{"formula": "cubic barium aluminum tantalate", "sg": "Fm-3m", "case": "temperature: 300", "xc": "r²SCAN", "κL,c(300 K) from DFT (r2SCAN) + phonon BTE [W m⁻¹ K⁻¹]": 8.77}
{"formula": "tetragonal LiCaCuSiS4", "sg": "I-4", "xc": "r2SCAN, of the electrons alone, at long wavelengths", "birefringence magnitude": 0.089, "refraction index": 2.317}
{"formula": "orthorhombic Ti4Ta2O13", "sg": "Ima2", "xc": "r2SCANh", "high-frequency dielectric constant": 6.27, "lowest zone-centre optical mode frequency [cm-1]": -22, "highest Γ-point phonon frequency including LO–TO splitting [cm-1]": 907}
{"formula": "triclinic Cs2Rb2Te3S3", "sg": "P1", "xc": "a fit to the RPA's screening (on r2SCAN's bands)", "screening parameter μ [Å⁻¹]": 1.13}
{"formula": "cubic YMgCo4", "sg": "F-43m", "xc": "r²SCAN", "max. atomic moment [μ_B]": 1.72, "magnetization [T]": 0.75, "Fermi-level spin polarization magnitude [%]": 65, "min(E_non-FM) − EFM [meV per magnetic atom]": 64, "observed": "ordered moment = 1 μB (for Co, spontaneous magnetization per Co atom)"}
{"formula": "tetragonal vanadium dioxide", "sg": "P4/nmm", "xc": "r2SCAN+U", "max. atomic moment [μ_B]": 0.70, "magnetization [T]": 0.00, "min(E_non-FM) − EFM [meV per magnetic atom]": -25}
{"formula": "tetragonal HfNb2Sn", "sg": "P42/mmc", "xc": "GGA-PBEsol", "cell volume per atom [Å³/atom]": 19}
{"formula": "rock-salt indium(III) phosphide", "sg": "Fm-3m", "case": "spin-orbit: if heavy", "xc": "isotropic Eliashberg theory in r2SCAN", "superconducting transition temperature from isotropic Eliashberg theory [K]": 11.7}
{"formula": "Cu3W2O9", "sg": "Pnma", "xc": "r2SCAN+U", "modulus of rigidity [GPa]": 30, "Young's modulus of elasticity [GPa]": 75}
{"formula": "BaSn7S8", "sg": "Cm", "xc": "r2SCAN+rVV10", "formation enthalpy [eV per atom]": -0.8}
{"formula": "Cs6Cr7Te10", "sg": "Amm2", "case": "temperature: 300", "xc": "r²SCAN", "four-phonon contribution to the total scattering rate of heat-carrying phonons at 300 K (BTE, r2SCAN) [%]": 15.6, "phonon mean free path at 50% cumulative lattice thermal conductivity at 300 K (BTE, r2SCAN) [nm]": 9.5}
{"formula": "delafossite copper scandium oxide", "sg": "R-3m", "xc": "r2SCAN, at 300 K with vibrations", "phonon-corrected volume V at 300 K from the r2SCAN meta-GGA [Å³/atom]": 12.81, "observed": "volume = 12.75 Å³/atom (diffraction)"}
{"formula": "rhombohedral ZnNi2SeO6", "sg": "R-3", "case": "temperature: 300", "xc": "HSE", "remark": "without scattering by spins", "lattice thermal conductivity along the most conductive direction at 300 K from the Boltzmann transport equation with HSE06 [W m⁻¹ K⁻¹]": 6.75, "mean lattice contribution to the thermal conductivity at 300 K with all elements monoisotopic (Boltzmann equation, HSE06) [W m⁻¹ K⁻¹]": 5.22, "lattice contribution to the a-axis thermal conductivity at 300 K (HSE06 + BTE) [W m⁻¹ K⁻¹]": 6.75, "lattice thermal conductivity along the b axis at 300 K from the Boltzmann transport equation with HSE06 [W m⁻¹ K⁻¹]": 6.75, "κL,c (300 K, BTE, HSE06) [W m⁻¹ K⁻¹]": 1.92}
{"formula": "In3Ga4", "sg": "Pbcm", "xc": "r2SCAN, for the best-conducting or the mean polarisation", "lowest plasmon energy for the most conductive or the average polarisation [eV]": 12.33}
{"formula": "tetragonal CaPt2AuB", "sg": "I4mm", "xc": "r²SCAN", "ρ(300 K) [μΩ·cm]": 26}
{"formula": "monoclinic Sn4O7", "sg": "P2/m", "xc": "r2SCAN, from the elastic constants", "polycrystalline longitudinal sound velocity [km s⁻¹]": 5.47, "shear-wave speed in the polycrystal [km s⁻¹]": 3.10, "ΘD (elastic) [K]": 423}
{"formula": "BaSr7Ti8O24", "sg": "Pm-3m", "xc": "r2SCANh", "cell volume per atom [Å³/atom]": 12}
{"formula": "rhombohedral PbBiSbTe", "sg": "R3m", "xc": "r²SCAN", "computed direct band gap [eV]": 0.85}
{"formula": "trigonal AlSiCN", "sg": "P3m1", "case": "temperature: 300", "xc": "r²SCAN", "largest principal value of the r2SCAN BTE lattice thermal conductivity tensor at 300 K [W m⁻¹ K⁻¹]": 333.84, "average lattice thermal conductivity κL at 300 K without isotope scattering (Boltzmann transport equation, r2SCAN) [W m⁻¹ K⁻¹]": 308.54, "four-phonon contribution to the total scattering rate of heat-carrying phonons at 300 K (BTE, r2SCAN) [%]": 2.0, "phonon mean free path at 50% cumulative lattice thermal conductivity at 300 K (BTE, r2SCAN) [nm]": 449.6, "BTE-calculated LTC along the a axis at 300 K using r2SCAN [W m⁻¹ K⁻¹]": 333.84, "κ_lat,b (300 K, BTE, r2SCAN) [W m⁻¹ K⁻¹]": 333.84}
{"formula": "monoclinic titania", "sg": "C2/m", "xc": "r²SCAN", "formation enthalpy [eV per atom]": -3.3, "observed": "TiO2 (phase not stated): formation enthalpy = -218 kcal/mol (298 K)"}
{"formula": "tetragonal gallium bismuthide", "sg": "P4/nmm", "xc": "r2SCAN+rVV10, for the best-conducting or the mean polarisation", "lowest plasmon energy for the most conductive or the average polarisation [eV]": 13.70}
{"formula": "hexagonal Pt2InAs (21-30) surface", "sg": "P-6m2", "xc": "r2SCAN+rVV10", "surface energy γ [J m-2]": 1.3}
{"formula": "tetragonal AgPd4O5", "sg": "P42/m", "xc": "r²SCAN", "remark": "the magnetic order is undecided", "max. atomic moment [μ_B]": 0.25, "magnetization [T]": 0.08, "Fermi-level spin polarization magnitude [%]": 36, "min(E_non-FM) − EFM [meV per magnetic atom]": 3}
{"formula": "monoclinic Ni5Al6O14", "sg": "P2/m", "xc": "r²SCAN", "modulus of rigidity [GPa]": 109, "Young's modulus of elasticity [GPa]": 278}
{"formula": "cubic lanthanum gallium garnet", "sg": "Ia-3d", "xc": "Boltzmann equation in r2SCAN", "mean fractional phonon linewidth at T = 600 K from r²SCAN Boltzmann transport calculations [%]": 4.24}
{"formula": "orthorhombic Cs3Au7 (100) surface", "sg": "Cmmm", "xc": "r2SCAN+rVV10", "surface energy γ [J m-2]": 0.6}
{"formula": "orthorhombic YWB4", "sg": "Cmmm", "xc": "r²SCAN", "incompressibility [GPa]": 228}
{"formula": "hexagonal TiNb3O6", "sg": "P6322", "xc": "r2SCAN+U", "theoretical density [g cm⁻³]": 6.05, "energy relative to competing phases [meV atom⁻¹]": 28}
{"formula": "rhombohedral YAgO2", "sg": "R-3m", "xc": "HSE", "computed direct band gap [eV]": 3.78}
{"formula": "rhombohedral ScHf2ZrC4", "sg": "R-3m", "case": "spin-orbit: if heavy", "xc": "the Boltzmann equation for a metal (r2SCAN, scaled by Ziman's formula, with PBEsol's spin-orbit correction)", "phonon-limited resistivity at 77 K from the Ziman formula (r2SCAN, including any spin-orbit correction) [μΩ·cm]": 0.67}
{"formula": "hexagonal Be2W3O8", "sg": "P63mc", "xc": "r²SCAN", "theoretical density [g cm⁻³]": 8.62, "energy relative to competing phases [meV atom⁻¹]": 105, "atomisation energy per atom [eV per atom]": 6.44}
{"formula": "trigonal CaScAsF2 (01-11) surface", "sg": "P3m1", "xc": "r²SCAN", "surface energy γ [J m-2]": 0.5}